Calculated properties

Formula; Space group; Case; Functional; Remark; Result; experiment
triclinic WCuO4; #2; -; Boltzmann equation in r2SCAN+U; -; "κ_C/(κ_P + κ_C) at T = 300 K (r2SCAN+U phonon BTE) 4.65 %; average frequency-normalised phonon broadening at 300 K from r2SCAN+U Boltzmann transport calculations 1.73 %"; -
delafossite CuLaO2; #166; (01-12)-oriented surface; r2SCAN meta-GGA; -; E_surf 0.60 J/m²; -
Nb2SrO6; #62; -; r2SCANh; -; enthalpy of formation -3.14 eV/atom; -
Pt3Nd2P; #69; -; r2SCAN meta-GGA; -; compression modulus 128 GPa; -
ZnSe2; #113; -; r2SCAN meta-GGA; -; ε_elec from r2SCAN 6.00; -
CuZn2InSe4; I-42m; -; HSE06 hybrid DFT; -; calculated bandgap 1.44 eV; -
Er2(SO4)3; Pbcn; -; HSE06 hybrid DFT; -; "optical dielectric constant 2.31; lowest optical phonon frequency at Γ 37 1/cm; maximum phonon frequency ω_max at Γ (with NAC) 1306 1/cm"; -
SnHfO4; #13; temperature: 600, bands: hse06, carriers: electrons, doping: 19; phonons at Γ and the response to a field (r2SCAN); -; "AMSET input static dielectric constant ε_0 16.1; effective polar optical phonon energy ħω_po 73 meV"; -
MgHgZn2S4; I-42m; temperature: 100, grain: 20; Boltzmann equation in r2SCAN; -; "directionally averaged lattice thermal conductivity κ_L at 100 K from the r2SCAN phonon BTE 16.19 W/mK; mean ratio of phonon line width to phonon frequency at 100 K (DFT-BTE, r2SCAN) 0.42 %; coherence fraction κ_C/(κ_P + κ_C) at 100 K from r2SCAN BTE calculations 0.22 %; orientationally averaged lattice thermal conductivity κ_lat for 20 nm grains at 100 K from the Boltzmann transport equation with r2SCAN 2.12 W/mK"; -
OsSbS; P21/c; -; r2SCAN+rVV10; -; enthalpy of formation -0.35 eV/atom; -
Heusler AlCu2Sc; -; -; r2SCAN meta-GGA; -; "ratio of the second-largest to the largest principal plasma energy 1; fraction of incident solar radiation absorbed by a flat surface 45 %; T_vis (daylight, 200 nm thick film) 0.00 %; −Re(ε)/Im(ε) at a wavelength of 555 nm 0.38; reflectance at 555 nm 51 %; reflectance contrast between polarisations at 555 nm 0 points"; -
GdHIF; #166; -; r2SCAN with the gap of HSE06, with independent particles; -; "extinction coefficient k of the film at 193 nm 0.65; 193 nm refractive index (RI) of the film 2.86"; -
Pt7Na3B2; #166; -; r2SCAN meta-GGA; -; "shear modulus 56 GPa; E-modulus 148 GPa"; -
BaMg5As4; P-3m1; -; r2SCAN+rVV10; -; magnetic moment 0.00 μB/atom; -
SnHgAg2TeS3; #1; -; r2SCAN meta-GGA; -; "D_calc 5.88 g/cm3; ΔE vs. competing phases 29 meV atom⁻¹; cohesive energy of the solid 2.84 eV/atom"; -
wolframite-type WNiO4; -; -; r2SCAN+U, at 300 K with vibrations; -; vibrationally corrected r²SCAN+U equilibrium volume at 300 K 10.83 Å^3/atom; volume = 10.65 Å³/atom (diffraction)
Mg2BaLi2Si2; #166; -; rev-vdW-DF2; -; enthalpy of formation -0.34 eV/atom; -
Sn2K5; #166; -; r2SCAN+rVV10; the magnetic order is undecided; magnetic moment 0.08 μB/atom; -
Zr3TiO8; Fmm2; -; r2SCAN meta-GGA; -; enthalpy of formation -3.62 eV/atom; -
Na2GeO3; #36; -; r2SCAN meta-GGA; -; compression modulus 61 GPa; -
CuDyEuS3; #62; -; HSE06 hybrid DFT; 4f levels left out; calculated minimum direct band gap 1.43 eV; -
NaBiTe2; R-3m; -; strained cells' stresses (r2SCAN+rVV10); -; longitudinal elastic constant supplied to AMSET 58 GPa; -
Sr3As4; #43; -; Boltzmann equation in r2SCAN+rVV10; -; "coherence fraction κ_C/(κ_P + κ_C) at 300 K from r2SCAN BTE calculations 8.56 %; ratio of largest to smallest principal lattice thermal conductivity at 300 K from the phonon Boltzmann equation at the r²SCAN level 1.16; smallest principal value of the lattice thermal conductivity tensor at 300 K from the Boltzmann transport equation with r²SCAN 1.69 W/mK; r2SCAN+vdW average phonon linewidth-to-frequency ratio at 300 K 1.6 %; average lattice thermal conductivity at 300 K (r2SCAN+rVV10) 1.84 W/mK"; -
YMgTl; P-62m; -; r2SCAN meta-GGA; -; atomic volume 25.3 Å^3/atom; volume = 24.92 Å³/atom (diffraction)
α-MoNa2O4; -; -; r2SCAN meta-GGA; -; calculated bandgap 4.86 eV; optical gap = 4.57 eV (absorption edge from [F(R)hv]^2 plot, UV-Vis diffuse reflectance)
TiCu4Te4; #215; temperature: 300; HSE06 hybrid DFT; -; "maximum directional lattice thermal conductivity κ_lat at T = 300 K (BTE with HSE06 force constants) 3.37 W/mK; κ_L,avg (300 K, isotopically pure, BTE, HSE06) 3.39 W/mK; 4ph share of the total scattering rate of heat-carrying phonons at 300 K (HSE06 phonon BTE) 13.4 %; thermal-conductivity-weighted median phonon mean free path at 300 K from HSE06 BTE calculations 86.4 nm; HSE06 lattice thermal conductivity in the a direction at 300 K from the phonon BTE 3.37 W/mK; phononic thermal conductivity κ_ph parallel to the crystallographic b axis at 300 K from the BTE at the HSE06 level 3.37 W/mK"; -
LiBa2In7; P-4m2; -; r2SCAN meta-GGA; -; "London magnetic penetration depth of the defect-free crystal (r2SCAN plus any SOC correction) 72 nm; clean-limit coherence length (r2SCAN, with any SOC correction) 1126 nm; λ⟨ω²⟩ (r2SCAN, with any SOC correction) 64 meV²; r2SCAN logarithmically averaged phonon energy ħω_log, with the spin-orbit coupling correction if any 7.5 meV"; -
Hf3GeO8; #121; temperature: 300; DFT (PBEsol); -; κ_L along the c axis at 300 K from the phonon BTE with PBEsol 2.69 W/mK; -
Co3Nb2Si Laves phase; -; -; r2SCAN meta-GGA; -; "width of the photon-energy interval showing hyperbolic behaviour 0.00 eV; chroma 2; L* value 80.4; a* -1; CIE b* -1; minimum principal-axis plasma energy ħω_p,min 2.15 eV"; -
AlKRb2F6; #225; -; HSE06 hybrid DFT; -; calculated bandgap 8.91 eV; -
TaZr2C; #166; (10-14)-oriented surface; r2SCAN meta-GGA; -; work function 3.49 eV; -
CaO; -; -; r2SCAN, from the elastic constants; -; "polycrystalline P-wave velocity V_P 8.19 km/s; polycrystalline transverse sound velocity 4.93 km/s; Debye characteristic temperature from elastic data 677 K"; longitudinal speed of sound = 8.118 km/s (rock salt, 298 K, Hill average of single-crystal constants, ultrasonic pulse), transverse speed of sound = 4.92 km/s (298 K), Debye temperature = 654 K (lime, from elastic constants)